First-principles data

crystal, space group, system, measured, theory, remark, result
AuAlSe2, No. 160, -, -, DFT-PBE, -, density of states within about 0.2 eV of the Fermi level 0.158 states/eV per atom; mean Fermi velocity 3.188 10⁵ m/s
InAl2P3, P3m1, on the lattice of InAl2As3, -, DFT-PBEsol, -, mean distance to the nearest neighbour 2.475 Å; mean distance from the P site to its 4 nearest neighbours 2.519 Å
Li2RhScO4, No. 164, -, -, DFT-HSE06, -, calculated smallest direct gap 3.261 eV
Zr4Ta3N7, No. 12, -, -, PET-MAD-S 1.6 (machine-learned potential), -, volume 11.5 Å³/atom
HfZr3N4, No. 164, "P-3m1-ordered, unlike-pair fraction 25%", -, DFT (LDA), -, density of states within about 0.4 eV of the Fermi level 0.265 states/eV per atom
GeSi3O8, Cmmm, -1.6% biaxial strain in the (001) plane, -, TPSS, -, "hole mass (harmonic mean over directions) 1.200 m_e; energy relative to the unstrained cell 7.119 meV/atom; mean in-plane stress, positive in tension -8.500 GPa"
L11 NiCu, R-3m, +1% biaxial strain in the (0001) plane, -, WC, doubtful, net magnetic moment 0.00 μB/atom
Sr2RuNbO6, No. 123, -, -, DFT-PBEsol, -, lattice constant a 5.589 Å; lattice constant c 3.966 Å; density 6.236 g/cm³; mean distance to the nearest neighbour 2.129 Å
Si3Ge3N8, No. 6, (010) in-plane biaxial strain of +2.25%, -, MACE-MPA-0+D3(BJ) (machine-learned potential), -, volume 11.8 Å³/atom
Ni2OSBr2, No. 25, at a pressure of 3 GPa, -, DFT (LDA), -, net magnetic moment 0.07 μB/atom
ScInN2, No. 166, -, -, SevenNet-l3i5 (machine-learned potential), -, elastic constant C44 84.86 GPa; Poisson's ratio (Hill average) 0.276; longitudinal speed of sound in a polycrystal 6.971 km/s; transverse speed of sound in a polycrystal 3.879 km/s; elastic Debye temperature 556.2 K
LaScO3, P3m1, -, LaScO3 (Pnma): band gap = 6.0 eV (onset of optical conductivity), DFT (LDA), -, calculated smallest direct gap 3.549 eV